| Compound | Space group | System | expt. | Functional | Remark | Volume per atom [Å^3/atom] |
|---|---|---|---|---|---|---|
| CuPt | Pm-3m | - | - | PBEsol | - | 13.2 |
| Al2SrBa2AsP3 | Cm | - | - | SevenNet-0 (machine-learned potential) | - | 27.2 |
| CaC2 | P42/mnm | - | CaC2 (P-1): volume 16.32 Å³/atom (diffraction) | r2SCAN | - | 17.2 |
| Ba2Sb2O5 | P21/c | - | - | MACE-MPA-0 (machine-learned potential) | - | 18.6 |
| AlW6Ge | Pm-3 | - | - | MACE-MPA-0 (machine-learned potential) | - | 15.4 |
| Nb2MoAu | Fm-3m | - | - | r2SCAN | - | 17.3 |
| L12 AlPt3 | - | - | - | r²SCAN+SOC | - | 14.7 |
| ZnTeO4 | P2/c | +3.6% biaxial strain in the (010) plane | - | MACE-MPA-0 (machine-learned potential) | - | 12.2 |
| WZrS3Se | P3m1 | - | - | rVV10 | - | 21.3 |
| SnAu5 | C2 | - | SnAu5 (R32): volume 17.88 Å³/atom (diffraction) | MACE-MPA-0 (machine-learned potential) | - | 19.0 |
| GeSe | P3m1 | - | GeSe (Pnma): volume 22.57 Å³/atom (diffraction) | r²SCAN+rVV10 | doubtful: it relaxed to a cell whose proportions differ from the given one's by over 8% | 26.3 |
| HfSc2S4 | Cmmm | - | - | SevenNet-0 (machine-learned potential) | - | 19.9 |
| ZrPbO3 | P21/m | at 8 GPa | ZrPbO3 (Pbam) at ambient pressure: volume 14.25 Å³/atom (300 K, diffraction) | PBEsol | - | 12.8 |
| Sc3AsS2 | P-3m1 | - | - | LDA | - | 17.5 |
| B4As3P | Cm | - | - | PET-OMAD-S (machine-learned potential) | - | 13.1 |
| AlRuNb | P-6m2 | - | - | PET-OMAD-S (machine-learned potential) | - | 15.2 |
| Pt2TaSSe5 | P3m1 | at 3 GPa | - | r²SCAN+D3(BJ) | - | 19.9 |
| Ru4SrBaP4 | Cmmm | - | - | r2SCAN | - | 19.3 |
| Zr5Si | R32 | - | - | OFR2 | - | 21.0 |
| HgMg3O4 | P-43m | - | - | r2SCAN | - | 13.1 |
| MgCaSbCl | R-3m | - | - | HSE06+D3 | - | 26.9 |
| Al3Cu3SeS5 | P31m | - | - | HSE06 | - | 19.4 |
| Au4Pd6LaSr | Immm | - | - | WC | - | 19.1 |
| W2Ru3Al3 | P-6m2 | - | - | PET-OMat-S (machine-learned potential) | - | 14.7 |
| OsOBr2 | Immm | - | - | rVV10 | - | 21.3 |
| Ca2Sr2Sb2S | I4/mmm | - | - | r²SCAN-L | - | 32.6 |
| Mn2MgO3 | C2/m | - | - | r2SCAN | - | 10.3 |
| Hf3Fe2MnSb6 | P-31m | - | - | r2SCAN | - | 20.7 |
| Al3CuNbTa | R3m | -1% uniaxial strain along [1-100] | - | HSE06 | - | 14.8 |
| MoO3-II | P21/m | +0.75% uniaxial strain along [001] | unstrained MoO3 (Pnma): volume 12.69 Å³/atom (diffraction) | rVV10 | - | 13.0 |
| SnGe | P-6m2 | - | - | PET-OMat-S (machine-learned potential) | - | 30.0 |
| SnIn3Ni2 | Fmm2 | - | - | PET-OMat-S (machine-learned potential) | - | 18.9 |